Formula; Symmetry; Theory; Remark; Result; measured
Na2MnSnSe4; I-4; DFT-r2SCAN; doubtful: it includes the strain energy of another functional's geometry; heat of formation -0.93 eV per atom; -
C28H18N2O2; P21/c; non-SCC DFTB+LJ (tight binding); -; calculated Eg^dir 1.145 eV; C28H18N2O2 (P21/c): optical gap = 1.7 eV (film, UV-vis absorption edge)